{"compound": "AlAs (1 1 0) surface", "system": "8.1 Å film", "method": "PBE0@PBE", "computed smallest direct gap [eV]": 2.984, "measured": "bulk AlAs (F-43m): smallest direct gap = 3.02 eV (at room temperature)"}
{"compound": "orthorhombic HfO2 (1 0 0) surface", "space_group": "Pca21, no. 29", "system": "5.3 Å film", "method": "HSE06@PBE", "electron affinity [eV]": 2.6, "measured": "HfO2 (phase not stated): electron affinity = 2.7 eV"}
{"compound": "2H-AlP (11-20) surface", "system": "11.7 Å film", "method": "DFT-r2SCAN", "electron affinity [eV]": 3.8}
{"compound": "PdPtSn8", "space_group": "C222", "system": "(100) surface, 6.4 Å film", "method": "DFT-r2SCAN", "remark": "doubtful: it includes the strain energy of another functional's geometry", "surface energy [J/m²]": 0.5}